Simulation summary

At the DFT (PBEsol) level, InGa5As6 (R3, #146) shows an average volume per atom of 23 Å3/atom.
At the HSE06 hybrid DFT level, Zr3WO8 (P1) (remark: doubtful: it includes the strain energy of another functional's geometry) shows an E_f of -3.0 eV atom⁻¹.
At the DFT-LDA level, ZnSnPAs (R3m, #160) (remark: doubtful: the gap is so narrow that the bands may be crossed or inverted) shows a calculated min. direct gap of 0.029 eV.
According to DFT (PBEsol), AuAg2Zn (P4/mmm) (remark: without LO-TO splitting) has an ω_max(Γ) of 180 cm-1.
According to DFT (PBEsol), Hf3InN (Pm-3m) has an E_f of -0.9 eV atom⁻¹.
According to DFT (PBEsol), elemental barium (Im-3m, #229) has an elastic constant C44 of 11.28 GPa, a Voigt-Reuss-Hill Poisson ratio ν_VRH of 0.213, a polycrystalline longitudinal elastic wave velocity vl of 2.120 km s⁻¹, a polycrystalline transverse sound velocity of 1.280 km s⁻¹ and an elastic-constant Debye temperature TD of 108.8 K. Measurements on it find a C44 of 9.5 GPa (300 K, inelastic neutron scattering), a Poisson's ratio of 0.28 (bcc), a longitudinal speed of sound of 2080 m/s (295 K), a transverse speed of sound of 1.16 km/s (295 K) and a Debye temperature of 110 K (low temperature).
At the r2SCAN+D3(BJ) level, In2AsPSe8 (P1, #1) (remark: doubtful) shows a low-frequency dielectric constant of 10.
According to vdW-DF-cx, Na2MgZrSe4 (P2/m) (+1% biaxial strain in the (010) plane) has a calculated min. direct gap of 0.668 eV.
At the r2SCAN meta-GGA level, calcium metavanadate (C2/m, #12) shows a lowest zone-center optical phonon frequency (negative if imaginary) of 113.6 cm-1, a mean electronic dielectric constant ε∞ of 3.735 and a zero-frequency electronic refractive index (directional average) of 1.933.
At the MS2 level, NbAu (P4/mmm, #123) shows an E_f of -0.2 eV atom⁻¹.
According to SOGGA, Ba2CoAuN (P4/mmm, #123) (at 4.5 GPa) has an average volume per atom of 21 Å3/atom.
According to r2SCAN meta-GGA, Cs4AgAuPAs (Cm) (remark: doubtful) has a low-frequency dielectric constant of 12.